DFT results

As measured, unstrained Ba2O6WZn (Fm-3m) has a highest zone-centre phonon of 822 cm⁻¹ (powder, Raman). With PET-OMAD-S (machine-learned potential), we obtain for cubic double perovskite Ba₂O₆WZn (+2.4% equibiaxial strain in (110)) (remark: without LO-TO splitting) a highest-frequency Γ mode without LO–TO splitting of 779 cm⁻¹. With evGW0@PBEsol, we obtain for calcium lead bromide (Ca₂PbBr₆) (space group C2/m) (-1.2% equibiaxial strain in (001)) a computed minimum direct energy gap of 5.134 eV. With PBEsol, we obtain for rubidium strontium tin sulfide (Rb₂SrSnS₄) (space group I4̄2m) (remark: doubtful) a hole effective mass mh* harmonically averaged over directions of 0.832 m0. Calculations on lithium strontium iridium hydride (LiSrIrH₆) (space group F4̄3m) with PBEsol yield an electron effective mass m* of 0.50 m0. With HISS, we obtain for Pb4SSe2Te (space group P2/m) a V/N of 29.7 Å^3/atom. Calculations on SrIn4Bi2 (space group C2/m) with PET-OMAD-S (machine-learned potential) yield a polycrystalline shear modulus in the Voigt-Reuss-Hill approximation of 13.92 GPa, a Young's modulus (Voigt–Reuss–Hill average) of 36.82 GPa, a ν_VRH of 0.323, a longitudinal wave velocity of the polycrystalline aggregate of 2.574 km/s, a speed of sound (shear waves, polycrystal) of 1.317 km/s and a ΘD (elastic) of 143.8 K. Calculations on yttrium hafnium nitride (Y₂HfN₃) (space group C2/m) with HSEsol yield an average DOS within approximately ±0.4 eV of the Fermi level of 0.151 states/eV per atom. When InBi (P4/nmm) is measured, the volume is 29.88 Å³/atom (diffraction). Calculations on InBi (space group I4/m) with HISS yield a V/N of 29.9 Å^3/atom. With PBEsol, we obtain for CGeSi₂ (space group P6₃mc) (-1.5% equibiaxial strain in (0001)) an intrinsic resistivity at 300 K of 38.4 μΩ cm. With HISS, we obtain for MgHg3SeTe3 (space group R3m) (-1.6% biaxial strain in the (0001) plane) a computed minimum direct energy gap of 0.473 eV, a strain energy of 4.439 meV per atom and a direction-averaged in-plane stress σip (positive for tension) of -1.367 GPa. With HSE06+BSE, we obtain for yttrium tungsten oxide (Y₆WO₁₂) (space group R3̄) (+3% equibiaxial strain in (112̄0)) a binding energy of the lowest zero-momentum exciton of 1.191 eV, a spectral position of the lowest-energy bright exciton of 3.990 eV and a real part of the complex refractive index at 589 nm with excitonic effects of 2.155. Calculations on Zr2Ni2Sn (space group Cmmm) (+1.5% biaxial strain in the (010) plane) with SevenNet-l3i5 (machine-learned potential) (remark: without LO-TO splitting) yield a highest-frequency Γ mode without LO–TO splitting of 231 cm⁻¹. With PET-OMat-S (machine-learned potential), we obtain for ZrTaFeAl3 (space group R3m) a V/N of 15.9 Å^3/atom. Calculations on SrPb₂Bi intermetallic (space group P4/mmm) (-0.8% equibiaxial strain in (110)) with r2SCAN yield a computed band gap Eg of 0.00 eV. With LDA, we obtain for zinc-blende CdTe (space group F-43m) (+1% biaxial strain in the (110) plane) a strain energy of 1.486 meV per atom and a direction-averaged in-plane stress σip (positive for tension) of 0.708 GPa. With r²SCAN+SOC, we obtain for HgGa4P4S (space group R3m) a computed band gap Eg of 1.60 eV. With TASK, we obtain for B₂PSb (space group R3m) (ε = +1.5% along [0001], all other strain components zero) a computed minimum direct energy gap of 1.319 eV. With PBEsol, we obtain for LiLa2NbO6 (space group P21/c) (+0.5% biaxial strain in the (001) plane) a strain energy of 0.313 meV per atom and a direction-averaged in-plane stress σip (positive for tension) of 0.787 GPa. Calculations on GeMoSi (space group Fdd2) with HSE06 yield an enthalpy of formation of -0.23 eV per atom. Calculations on Cu₆S₃SeTl₂ (space group Cm) with HSE06 yield an electron effective mass m* of 0.38 m0. With LDA, we obtain for zirconium titanium oxide (Zr₃TiO₈) (space group P4̄3m) an enthalpy of formation of -3.75 eV per atom. Calculations on potassium palladium oxide (K₂PdO₂) (space group Cmc2₁) with r²SCAN+D3(BJ)-ATM yield a V/N of 16.3 Å^3/atom. In experiments on ZrP (P63/mmc), the density is 5.57 g/cm³ (β, X-ray) and a = 3.677, c = 12.53 Å (β, γ'-MoC type). With r2SCAN, we obtain for hexagonal ZrP (space group P63/mmc) a volumetric mass density of 5.421 g/cm3, an average nearest-neighbor distance ⟨dNN⟩ of 2.624 angstrom, a unit cell dimension a of 3.710 angstrom, a unit-cell parameter c of 12.56 angstrom and an average Zr-site bond length (6 nearest neighbors) of 2.657 angstrom. Calculations on SrLaFe intermetallic (space group Cmcm) with HSE06 (remark: doubtful: it relaxed to a cell whose proportions differ from the given one's by over 8%; without LO-TO splitting) yield a highest-frequency Γ mode without LO–TO splitting of 188 cm⁻¹. With HSE06, we obtain for magnesium cadmium zinc oxide (Mg₂CdZn₂O₅) (space group I4̄m2) a ΘD (elastic) of 415.5 K. Calculations on Br₆GeNa₂Pb (space group R3) (pressure: 3 GPa) with PBEsol yield a lowest optical-branch frequency at the BZ center (negative for an imaginary mode) of 35.61 cm⁻¹, an ε∞ (isotropic average) of 5.163 and a long-wavelength index of refraction (isotropic average) of 2.272. With PBEsol, we obtain for CaAu4Ag2 (space group I4/mmm) a bulk modulus B of 112 GPa. With r2SCAN, we obtain for titanium indium silicide (Ti₆InSi) (space group P6̄m2) an enthalpy of formation of -0.31 eV per atom. Calculations on Ga₂In₂N₃Sb (space group R3m) (pressure: 8 GPa) with r²SCAN+SOC yield an average DOS within approximately ±0.2 eV of the Fermi level of 0.126 states/eV per atom. With PBEsol, we obtain for Al₂ScSn intermetallic (space group P4/mmm) (keeping the Mg₂ScSn lattice) an average DOS within approximately ±0.2 eV of the Fermi level of 0.528 states/eV per atom, an isotropically averaged Drude plasma energy of 6.329 eV, an intraband plasma frequency ωp (E ∥ ab) of 6.022 eV, an ωp ∥ c of 6.901 eV, a ρ0λ averaged over transport directions of 10.99 10⁻¹⁶ Ω m² and an in-plane ρ0 × λ (⊥ c) of 12.23 10⁻¹⁶ Ω m². Calculations on Ni₂AuIn intermetallic (space group P4/mmm) with PBEsol yield a lowest optical-branch frequency at the BZ center (negative for an imaginary mode) of 101.4 cm⁻¹, a phonon-limited in-plane resistivity ρab at 300 K of 13.14 μΩ cm, a c-axis resistivity due to electron-phonon scattering at 300 K of 8.341 μΩ cm, a total EPC strength λ of 0.112 and an electron mean free path λ (300 K) of 20.30 nm. When unstrained O2Si (rutile (stishovite), P42/mnm) is measured, the highest zone-centre phonon is 967 cm⁻¹ (Raman scattering). With HSE06, we obtain for β-cristobalite O₂Si (space group I4̄2d) (+1.5% equibiaxial strain in (110)) (remark: without LO-TO splitting) a highest-frequency Γ mode without LO–TO splitting of 1160 cm⁻¹.